Simulation summary

cadmium zinc telluride Cd2ZnTe3 [Cc] by AMSET without the carriers' screening of phonons (r2SCAN's bands fitted to HSE06's, with spin-orbit coupling) -> hole mobility at 900 K (AMSET) 17 cm²/Vs, p-type PF_max (AMSET, 900 K) 14.4 μW/(cm K²), Seebeck coefficient calculated with AMSET at 900 K and a hole concentration of 10¹⁹ cm⁻³ 426 μV K⁻¹, ZT_max (p-type, T = 900 K, κph assumed) 0.81, hole mobility μh at 900 K along the second-highest-mobility axis (AMSET) 17 cm²/Vs, Fröhlich scattering rate for holes in the pristine material at 900 K 162.8 per ps
indium telluride In2Te5 [C2/m] by r2SCAN+rVV10 -> atomic volume 34.7 A^3/atom; vs experiment: In2Te5 (C2/c): volume = 35.19 Å³/atom (diffraction)
MgZn3Se4 [I-42m] by HSEsol, of the electrons alone, at long wavelengths -> optical birefringence 0.000, refractive index n 2.374
Y6Se2S [P21/c], (001) surface by DFT-r2SCAN -> γ_surf 0.95 J/m²
ludwigite-type Ni2AlO2(BO3) by r2SCAN+U with the gap of HSE06, with independent particles -> film extinction coefficient at 193 nm 0.40, index of refraction of the film at 193 nm 2.10
molybdenum boride Mo2B3 [Cmcm] by DFT-r2SCAN -> K0 319 GPa
lutetium gold oxide LuAuO2 [R-3m] by ensemble Monte Carlo (on r2SCAN's valleys corrected by HSE06) -> peak electron drift velocity 0.37 10⁷ cm/s, field E at which electron vd reaches 90% of v_max 1500 kV/cm, Monte Carlo electron mobility along the field 5 cm²/Vs, mean electron energy ⟨E⟩ (F = 300 kV/cm) 0.049 eV, electron ⟨v⟩ over the first 50 nm travelled at F = 300 kV/cm 0.12 10⁷ cm/s
ZrTeS [P3m1] by rev-vdW-DF2 -> total magnetic moment per atom 0.00 μB/atom